Computed values

HSE06 hybrid DFT gives Mo3C (space group Pnma) a volume of 12.6 Å³ per atom.

GGA-PBEsol gives Ba2RuFeO6 (space group Fm-3m) (uniaxially strained by -0.75% along [111]) a density of states within about 0.2 eV of the Fermi level of 0.700 states/eV per atom, a spin polarisation near the Fermi level of 59.53 %, a largest spin moment on one atom of 3.622 μB, an energy relative to the unstrained cell of -3.653 meV/atom and a uniaxial stress, positive in tension of -1.894 GPa.

DFT-LDA predicts that KNbS2 (space group P-6m2) has a hole mass (harmonic mean over directions) of 0.469 m_e.

WC gives Au9In4 (space group P-43m) (+1.5% biaxial strain in the (001) plane) a density of states within about 0.4 eV of the Fermi level of 0.239 states/eV per atom.

In the lab, unstrained SiC (4H, P63mc) shows a hole mass of 1 m_e (300 K). GGA-PBEsol predicts that 4H-carborundum (space group P63mc) (shear strain of +3.6% between the [1-100] and [0001] directions) has a hole mass (harmonic mean over directions) of 0.617 m_e, an energy relative to the unstrained cell of 6.566 meV/atom and a shear stress of 5.657 GPa.

GGA-PBEsol gives Ca3Se2S (space group Pm) a formation energy of -1.88 eV per atom.

Measurements on unstrained B (β-rhombohedral, R-3m) find an electron mass of 4.5 m_e. LMBJ gives α-elemental boron (space group R-3m) (+1.6% (11-20) biaxial strain) (remark: doubtful) a mean electron effective mass of 0.67 electron masses.

In the lab, unstrained AgBi3S5 (C2/m) shows a band gap of 0.6 eV (polycrystal, 295 K, diffuse reflectance absorption edge). HSE06 hybrid DFT gives AgBi3S5 (space group C2/m) (+1.5% biaxial strain in the (100) plane) a calculated band gap of 1.08 eV.

r2SCAN meta-GGA gives CdHg2S2Se (space group R3m) a lowest optical phonon at the zone centre (negative if imaginary) of 20.75 cm⁻¹.

GGA-PBEsol predicts that SrCu2GeTe4 (space group I-42m) has a lowest optical phonon at the zone centre (negative if imaginary) of 17.74 cm⁻¹.

PBEsol+SOC gives VRhCoPt (space group Pmmm) a net magnetic moment of 0.15 μB per atom.

MACE-MPA-0 (machine-learned potential) predicts that Co2Cu4AgMg (space group Pmm2) has a formation energy of 0.19 eV per atom.

GGA-PBEsol gives Mn4CuTe8 (space group F-43m) a bulk modulus of 39 GPa.

LDA (VWN) gives MgZnSe2 (space group P4/mmm) a density of states within about 0.2 eV of the Fermi level of 0.307 states/eV per atom and a mean Fermi velocity of 3.154 10⁵ m/s.

r2SCAN meta-GGA predicts that TaS3 (tantalum trisulphide) (space group Cmcm) (remark: doubtful: it includes the strain energy of another functional's geometry) has a formation energy of -0.91 eV per atom.

r2SCAN meta-GGA predicts that Ca2AlTaO6 (space group Fm-3m) has a mean electron effective mass of 0.79 electron masses.

MACE-MPA-0 (machine-learned potential) gives Ta2Ir5RuAl4 (space group I4/mmm) a volume of 14.5 Å³ per atom.

r2SCAN meta-GGA predicts that In2AlN2As (space group Cm) has a mean distance from the N site to its 4 nearest neighbours of 2.106 Å.

r2SCAN meta-GGA predicts that InS (indium(II) sulfide) (space group Pnnm) (shear strain of +1.12% between the [010] and [100] directions) has a median energy of the optical transitions of 4.635 eV, an energy relative to the unstrained cell of 0.297 meV/atom and a shear stress of 0.342 GPa.

r2SCAN+D3(BJ) predicts that TeAsCl (space group P3m1) has a calculated smallest direct gap of 1.324 eV.

HISS predicts that Fe7SnAl4 (space group P-3m1) (on the lattice of Fe7GaAl4) has a density of states within about 0.4 eV of the Fermi level of 0.228 states/eV per atom, a spin polarisation near the Fermi level of -30.27 % and a largest spin moment on one atom of 2.984 μB.

r2SCAN meta-GGA predicts that FeAuSb4 (space group P2/m) has a calculated band gap of 0.00 eV.

Experiment gives C3H5N3O8 (Cmc21) a volume of 10.48 Å³/atom (293 K, diffraction). r2SCAN+rVV10 predicts that C3H5N3O8 (space group Cmc21) has a volume of 9.7 Å³ per atom.

TPSS gives MoCo (space group Pm-3m) (using the TiCo cell parameters) a density of states within about 0.2 eV of the Fermi level of 1.093 states/eV per atom, a mean Fermi velocity of 4.237 10⁵ m/s, a spin polarisation near the Fermi level of -2.46 % and a largest spin moment on one atom of 1.566 μB.